DFT results

DFT (r2SCAN) predicts that the (0001) facet of norsethite BaMgC₂O₆ [No. 166] (terminated by half a plane of Ba over CO₃, from the bulk band edges) has a CBM depth below vacuum of -1.06 eV.
hybrid DFT (HSE06) predicts that the (001) facet of graţianite (MnBi₂S₄) (terminated by S over Bi, from the bulk band edges) has a CBM depth below vacuum of 3.40 eV.
hybrid DFT (HSE06) predicts that the (001) surface of Be2Sn2AsP3 [C2] (ending in half a plane of As over Sn, from the bulk band edges) has a CBM depth below vacuum of 3.55 eV.
r2SCAN+rVV10 predicts that the (101̄4) facet of PrKS₂ [No. 166] (terminated by S over KPr, from the bulk band edges) (remark: 4f levels left out) has a CBM depth below vacuum of 2.61 eV.
r2SCAN+U predicts that the (001) facet of BaMo₂O₁₆P₄ [No. 14] (terminated by O (out of MoO₂) over half a plane of O, half a plane of O₂P₂, half a plane of O, MoO (out of MoO₂) and OP, from the bulk band edges) has a CBM depth below vacuum of 5.11 eV.
hybrid DFT (HSE06) gives the (213̄0) facet of hexagonal Al₄SiC₄ (terminated by Al₃C₂ over Al₂Si₂C₄, from the bulk band edges) a CBM depth below vacuum of 3.04 eV.
DFT (r2SCAN) predicts that the (01-15) surface of Ba2MgB6O12 [R-3] (ending in 2 O over O, from the bulk band edges) has a CBM depth below vacuum of 0.73 eV.
DFT (r2SCAN) gives the (10-14) surface of GaAl(BO3)2 [R-3] (ending in 2 O over GaAlB2O2, from the bulk band edges) a CBM depth below vacuum of 2.56 eV.
hybrid DFT (HSE06) predicts that the (110) surface of stannite Cu2MnSnSe4 [I-42m] (ending in Cu2Se1.5 (out of Cu2Se2) over MnSnSe2, from the bulk band edges) has a CBM depth below vacuum of 5.18 eV.
hybrid DFT (HSE06) predicts that the (010) facet of C₁₂H₁₆CuN₄O₄ [No. 14] (terminated by half a plane of H over H, H, H, O, CO, C, C₂H₃, C, N, CuC₂H₂N₂, N, C, C₂H₃, C, CO, O, H, H, H, 2 H and H, from the bulk band edges) has a CBM depth below vacuum of 2.09 eV.
DFT (r2SCAN) gives the (112̄0) facet of CuAg₃O₂ [No. 166] (terminated by half a plane of Ag over AgCuO₂, from the bulk band edges) a CBM depth below vacuum of 3.98 eV.
hybrid DFT (HSE06) predicts that the (100) facet of o-HfO₂ [No. 29] (terminated by O over O and Hf, from the bulk band edges) has a CBM depth below vacuum of 2.67 eV. When HfO2 (phase not stated) is measured, the electron affinity is 2.7 eV.
r2SCAN+rVV10 gives the (110) surface of rock-salt CaTe [Fm-3m] (ending in CaTe over CaTe, from the bulk band edges) a CBM depth below vacuum of 2.95 eV. Measurements on CaTe (Fm-3m) find an electron affinity of 3.53 eV (temperature dependence of conductivity and thermionic emission).
r2SCAN+rVV10 predicts that the (101) facet of PbCl2-type BaBrCl (terminated by Br over Ba, from the bulk band edges) has a CBM depth below vacuum of 2.46 eV.
DFT (r2SCAN) gives the (010) surface of SrBiO3 [P21/c] (ending in O over O and SrO, from the bulk band edges) a CBM depth below vacuum of 4.15 eV.
r2SCAN+rVV10 gives the (001) surface of C7H3AgN2O6 [P21/c] (ending in O over Ag, from the bulk band edges) a CBM depth below vacuum of 5.04 eV.